DFT results

hexagonal V4HfC3 (P6_3/mmc, No. 194), uniaxial ε_[0001] = +2%, ε⊥ = 0 by optB88-vdW → calculated VBM–CBM gap 0.0 eV
orthorhombic Sn5Ge3O8 (Imm2, No. 44), +2.25% equibiaxial strain in (001) by r2SCAN+rVV10 → calculated VBM–CBM gap 0.7 eV
rhombohedral FeRuTi2O6 (R3, No. 146), external pressure of 1.5 GPa by PW91 → calculated VBM–CBM gap 0.6 eV
Hf2Ni3Si4 (Cmce), +3% biaxial strain in the (001) plane by PBE → calculated VBM–CBM gap 0.0 eV
MgCdTe2 (P3m1) by r²SCAN → calculated VBM–CBM gap 1.9 eV
CaHgOS (P63mc), -0.8% biaxial strain in the (0001) plane by HSE06@PBE → calculated VBM–CBM gap 1.7 eV
monoclinic SnSiO4 (P2_1/c, No. 14), +2% uniaxial strain parallel to [100] by HSE06@PBE → calculated VBM–CBM gap 3.9 eV
MoP (P63/mmc), +1% biaxial strain in the (0001) plane by PBEsol → calculated VBM–CBM gap 0.0 eV [observed: unstrained MoP (P-6m2): band gap 0 eV (a metal, no gap)]
TiSiC2 (P63mc) by WC → calculated VBM–CBM gap 1.1 eV
trigonal CuAgCl2 (P3m1, No. 156), +2.4% equibiaxial strain in (0001) by r²SCAN → calculated VBM–CBM gap 0.6 eV
triclinic Li4H4SeSO10 (P1, No. 1), uniaxial ε_[100] = +1%, ε⊥ = 0 by PBEsol → calculated VBM–CBM gap 4.3 eV
HfSSe (P3m1) by PBE0@PBE → calculated VBM–CBM gap 2.0 eV
oldhamite (CaS), (111)-plane biaxial strain: +2.4%, cell clamped out of plane by PBE → calculated VBM–CBM gap 2.4 eV [observed: unstrained CaS (Fm-3m): band gap 4.43 eV (roughly, an indirect gap between Γ and X, at an unstated temperature)]
monoclinic NbLaBa2O6 (C2/m, No. 12), -3% equibiaxial strain in (001) by r²SCAN → calculated VBM–CBM gap 3.5 eV
hexagonal Y2O3 (P-3m1, No. 164) by HSE06@PBE → calculated VBM–CBM gap 5.9 eV [observed: Y2O3 (Ia-3): band gap 5.7 eV]
rhombohedral K2ClBr (R-3m, No. 166), +1.5% equibiaxial strain in (0001) by HSE06@PBE → calculated VBM–CBM gap 5.8 eV